Computed values

- tetragonal In$_5$PAs$_4$ (I$\bar{4}$, No. 82), -3% uniaxial strain along [100]: PBE E$_{strained}$ − E$_{unstrained}$ 4.149 meV/atom, uniaxial stress (tension positive) -1.506 GPa
- MnP-type SnPd, +2% biaxial strain in the (100) plane: LDA+SOC density of states within about 0.2 eV of the Fermi energy 0.291 states/eV per atom
- rhombohedral NiO (R$\bar{3}$m, No. 166), -1.2% biaxial strain in the (11-20) plane: MACE-MPA-0 (machine-learned potential) V/N 9.4 A^3/atom; vs measured: unstrained NiO (Fm-3m): volume = 9.11 Å³/atom (diffraction)
- cubic Ni$_2$Mn$_3$Si (Fd$\bar{3}$m, No. 227), +1.5% biaxial strain in the (001) plane, other dimensions held: PBEsol net spin moment 1.83 Bohr magnetons per atom
- anatase TiO2 (I41/amd), -1% biaxial strain in the (001) plane: LDA (remark: without LO-TO splitting) top zone-centre optical mode 669 1/cm; vs measured: unstrained TiO2 (anatase, I41/amd): highest zone-centre phonon = 639 cm⁻¹ (powder, Raman)
- MoSi4C5 (P3m1), -1.5% uniaxial strain along [0001]: PW91 density of states within about 0.2 eV of the Fermi energy 0.142 states/eV per atom
- stannite SnZnCu$_2$Se$_4$, +4.5% biaxial strain in the (001) plane, other dimensions held: PBEsol E$_{strained}$ − E$_{unstrained}$ 36.12 meV/atom, mean in-plane stress σ$_∥$ (positive = tensile) 4.941 GPa
- hexagonal Zn$_2$NiFe$_2$Y (P6/mmm, No. 191): PBE V/N 15.4 A^3/atom